First-principles data

formula & symmetry & case & functional & result & experiment \\
\hline
VWP2 & P63/mmc & wavelength: 633, thickness: 10 & PBEsol, from the optical spectrum & Drude plasma energy ħω_p 4.09 eV & - \\
La2Cu2Br & P-6m2 & - & DFT-PBEsol & intrinsic resistivity at 300 K 91 μΩ cm & - \\
KNa3MgCr3O12 & C2/c, monoclinic & spin polarization neglected & DFT (r2SCAN) & cell volume per atom 14 Å3/atom & - \\
Ca3Au4P4 & P-3m1, trigonal & - & r2SCAN+rVV10, from the optical spectrum & Drude plasma energy ħω_p 3.80 eV & - \\
KNaPdTe2 & Cmc21, orthorhombic & - & DFT (r2SCAN) & electronic part of the relative permittivity at the r²SCAN level 7.64 & - \\
GaSiSe3 & R-3, rhombohedral & - & a calculation of effective masses (r2SCAN on HSE06+D3's structure, without spin-orbit coupling) & mh* along the lightest direction 0.60 m0; hole effective mass in the heaviest direction 0.80 m0; splitting between the top two valence bands at the VBM 0.77 eV; minimum CB to CB+1 separation ΔE_min around the CBM 0.30 eV; minimum energy spacing between the highest and second-highest valence bands near the band edge 0.55 eV; energy separation between the CBM and the opposite-spin conduction band edge 0.00 eV & - \\
SrAcTl2 & Amm2, orthorhombic & - & anisotropic Eliashberg theory in PBEsol & anisotropic Eliashberg Tc 2.1 K & - \\
cesium heptafluorotungstate(VI) & R3, rhombohedral & - & DFT (r2SCAN) & static k value 6 & - \\
ThSeS & Pnma & - & a calculation of effective masses (r2SCAN on HSE06's structure, without spin-orbit coupling) & mh* along the lightest direction 0.40 m0; hole effective mass in the heaviest direction 1.06 m0; splitting between the top two valence bands at the VBM 0.14 eV; minimum CB to CB+1 separation ΔE_min around the CBM 0.81 eV; minimum energy spacing between the highest and second-highest valence bands near the band edge 0.07 eV & - \\
LuRhSn & P-62m, hexagonal & - & r2SCAN+rVV10 & charge-current spin polarization Pj (majority spin positive) 0.0 %; rms Fermi velocity 4.32 10⁵ m/s; minimum plasma frequency over all directions 3.23 eV; ρ × λ 17.8 10⁻¹⁶ Ω m²; ρ0λ along the optimal transport axis 13.1 10⁻¹⁶ Ω m²; ρ0λ along the worst transport axis 21.8 10⁻¹⁶ Ω m² & - \\
MgCd2As2 & P-3m1, trigonal & - & r2SCAN+rVV10 & net spin moment 0.0 μB/atom & - \\
NaCaCu2O4 & Amm2 & - & r2SCAN+rVV10, for the best-conducting or the mean polarisation & interband onset energy (interband ε₂ = 1, best-conducting or average polarisation) 0.31 eV; Epl of the lowest plasmon mode (best-conducting or average polarization) 2.11 eV & - \\
Pt3Al5Si & P3m1 & - & r2SCAN, from the optical spectrum & Drude plasma energy ħω_p 6.51 eV & - \\
dimagnesium plumbide & Pnma, orthorhombic & - & DFT (r2SCAN) & crystal density 5.73 g/cm^3; energy above the convex hull of competing phases 65 meV atom⁻¹; E_coh 2.19 eV per atom; electronic density of states at the Fermi level N(EF) 0.24 per eV per atom & Mg2Pb (antifluorite, Fm-3m): density 5.1 g/cm³ \\
Li3MnOF3 & Pmmn & - & r2SCAN+U & largest local moment 4.07 Bohr magnetons; spontaneous magnetization 0.00 T; energy of the lowest non-ferromagnetic order relative to the ferromagnetic state -88 meV per magnetic atom & - \\
germanium monotelluride & Imm2, orthorhombic & - & optB86b-vdW & crystal density 6.11 g/cm^3; energy above the convex hull of competing phases -52 meV atom⁻¹ & GeTe (R3m): density 6.19 g/cm³ (298 K) \\
InZrCl4F & C2/m, monoclinic & - & r2SCAN+rVV10 & computed Kane energy at the minimum direct band gap 0.05 eV & - \\
LiNpO4 & R-3m, rhombohedral & - & hybrid DFT (HSE06) & computed E_gap 2.6 eV & - \\
thallium(I) hexafluoroantimonate & R-3, rhombohedral & - & DFT (r2SCAN) & electronic part of the relative permittivity at the r²SCAN level 2.51 & - \\
BiScBr6 & R-3 & - & r2SCAN+rVV10 & hole effective mass in the heaviest direction 3.16 m0; splitting between the top two valence bands at the VBM 0.12 eV; minimum CB to CB+1 separation ΔE_min around the CBM 0.30 eV; minimum energy spacing between the highest and second-highest valence bands near the band edge 0.02 eV; mean effective mass m* of the heavier charge carrier 2.33 m0; ⟨m*⟩(heavier carrier)/⟨m*⟩(lighter carrier) 3.12 & - \\
Rh3H8 & Pm-3m, cubic & - & linear response in r2SCAN & EPC constant λ calculated with r2SCAN 0.82 & - \\
Rh2CdTe & Fm-3m, cubic & - & DFT (r2SCAN) & crystal density 10.88 g/cm^3; energy above the convex hull of competing phases 250 meV atom⁻¹; E_coh 3.59 eV per atom; electronic density of states at the Fermi level N(EF) 0.93 per eV per atom & - \\
Li4Pb7 & Immm, orthorhombic & - & a learned potential, harmonic, on a structure that the potential relaxed and DFT didn't & frequency of the softest zone-centre optic mode with a machine-learning interatomic potential (negative when imaginary) 24 1/cm; ML-potential frequency of the top Gamma-point phonon excluding the LO shift 306 1/cm; phonon ω_min over cell-doubling q (ML potential, < 0 if imaginary) 16 1/cm; most negative phonon frequency (MLIP, 0 if no imaginary modes) 0 1/cm; highest phonon frequency from a machine-learned interatomic potential 309 1/cm; average vibrational frequency calculated with a machine-learned force field 119 1/cm & - \\
BiGeAsO6 & P312 & - & hybrid DFT (HSE06) & net spin moment 0.0 μB/atom & - \\
Hf2In3CCl2 & P-3m1, trigonal & - & r2SCAN+rVV10 & cell volume per atom 22 Å3/atom & - \\
ZrTaTc2 & Fm-3m, cubic & - & DFT-PBEsol & coherence length ξ of the defect-free superconductor 726 nm; λ⟨ω²⟩ 220 meV²; relative width of the superconducting gap distribution on the Fermi surface 85 %; London magnetic penetration depth of the defect-free crystal 36 nm; Allen–Dynes logarithmic average frequency 21.1 meV & - \\
Li7B2 & P-3m1 & - & DFT (r2SCAN) & crystal density 0.78 g/cm^3; energy above the convex hull of competing phases 34 meV atom⁻¹; E_coh 2.68 eV per atom; electronic density of states at the Fermi level N(EF) 0.34 per eV per atom & - \\
ZnCoO2 & R-3m, rhombohedral & - & a learned potential, at 300 K with vibrations, on a structure that the potential relaxed and DFT didn't & volume at 300 K from a machine-learned potential including vibrational effects 9.73 Å3/atom & - \\
CaMg2P2 & P-3m1, trigonal & V_P defect & a hydrogen-like model (on r2SCAN+rVV10's band mass) & donor energy level below the bottom of the conduction band 0.03 eV & - \\
AlCrO3 & R-3, rhombohedral & - & hybrid DFT (HSE06) & computed E_gap 5.3 eV & - \\
CsKO & P21/c, monoclinic & - & DFT (r2SCAN) & cell volume per atom 28 Å3/atom & - \\
HfNCl & Pmmn & - & HSE06+D3 & computed direct band gap 3.29 eV; crystal density 6.74 g/cm^3; energy above the convex hull of competing phases 49 meV atom⁻¹ & HfNCl (R-3m): smallest direct gap 4.0 eV (powder, optical spectroscopy) \\